Calculated properties

Calculations on SnAl2As2 (P3) with r2SCAN+rVV10 yield a formation enthalpy of -0.42 eV per atom. Calculations on MnKCs2H6 (I4/mmm) with r2SCAN yield a formation enthalpy of -0.22 eV per atom. With r2SCAN+rVV10, we obtain for VTe (vanadium monotelluride) (P63/mmc) a formation enthalpy of -0.57 eV per atom. With r2SCAN, we obtain for MgCuZn3 (R-3m) a formation enthalpy of -0.09 eV per atom. Calculations on Ru3Te5 (Pmn21) with r2SCAN+rVV10 yield a formation enthalpy of -0.30 eV per atom. With r2SCAN+rVV10, we obtain for AgInO5As (Pnma) a formation enthalpy of -1.25 eV per atom. With r2SCAN, we obtain for NbHf2O6 (P21/c) a formation enthalpy of -3.43 eV per atom. With r2SCAN+U, we obtain for CoNiYO4 (P21/m) a formation enthalpy of -2.14 eV per atom. Calculations on ilmenite-type magnesium metagermanate with r2SCAN yield a formation enthalpy of -2.34 eV per atom. In the lab, MgGeO3 (phase not stated) shows a formation enthalpy of -1208.3 kJ/mol (298 K). Calculations on TiNbAs (Pnma) with r2SCAN yield a formation enthalpy of -0.81 eV per atom. With r2SCAN, we obtain for TiLiO2 (Fd-3m) a formation enthalpy of -2.83 eV per atom. Calculations on Ru2IrO7 (Pnma) with r2SCAN+rVV10 yield a formation enthalpy of -1.04 eV per atom. With r2SCAN, we obtain for ordered Sn0.6Ge0.4 (C2) a formation enthalpy of 0.05 eV per atom. Calculations on Bi2CuInO6 (P2/c) with r2SCAN+rVV10 yield a formation enthalpy of -1.27 eV per atom. With HSE06, we obtain for Ruddlesden–Popper Fe2Sr3O5F2 a formation enthalpy of -2.74 eV per atom. With r2SCAN, we obtain for Ti2GeO2 (P1) a formation enthalpy of -2.20 eV per atom. Calculations on Ta7B2 (Pmmn) with r2SCAN yield a formation enthalpy of -0.40 eV per atom. With r2SCAN, we obtain for Ga2Cr6GeCN2 (R-3m) a formation enthalpy of -0.26 eV per atom. Calculations on ThC (thorium monocarbide) (Cm) with r2SCAN yield a formation enthalpy of -0.38 eV per atom. Experimentally, ThC (Fm-3m) has a formation enthalpy of -29.6 kcal/mol, or -0.642 eV/atom (298.15 K, combustion calorimetry). Calculations on Ir3RuO8 (Immm) with r2SCAN yield a formation enthalpy of -1.02 eV per atom. Calculations on Fe14O21·3H2O (C2) with r2SCAN+U+rVV10 yield a formation enthalpy of -1.55 eV per atom. With r2SCAN, we obtain for BeSr2Ba2O5 (P21/m) a formation enthalpy of -2.83 eV per atom. With rev-vdW-DF2, we obtain for AuPSe4 (P-1) a formation enthalpy of 0.00 eV per atom. With r2SCAN+rVV10, we obtain for HfGeF8 (P6222) a formation enthalpy of -3.31 eV per atom. Calculations on Rh2S3 (rhodium(III) sulfide) (R-3c) with r2SCAN yield a formation enthalpy of -0.63 eV per atom. Experiment gives Rh2S3 (Pbcn) a formation enthalpy of -0.54 eV/atom (298 K, thermochemical tables). With r2SCAN+rVV10, we obtain for Sc4Se5 (C2/m) a formation enthalpy of -1.97 eV per atom. Calculations on Sc3Se4 (Cmmm) (spin polarization neglected) with r2SCAN+rVV10 yield a formation enthalpy of -1.98 eV per atom. With r2SCAN+rVV10, we obtain for In2S3 (I41/amd) (no spin) a formation enthalpy of -0.77 eV per atom. In experiments on In2S3 (I41/amd), the formation enthalpy is -85 kcal/mol (298 K). With HSE06, we obtain for W2Fe2O9 (C2/c) a formation enthalpy of -1.94 eV per atom. Calculations on Cs26Al2P6Te7 (P-3) with SCAN yield a formation enthalpy of -0.84 eV per atom. Calculations on SnCoF7 (P42/mmc) with r2SCAN+U+rVV10 yield a formation enthalpy of -2.31 eV per atom. With r2SCAN+rVV10, we obtain for ReInS3 (P-1) a formation enthalpy of -0.67 eV per atom.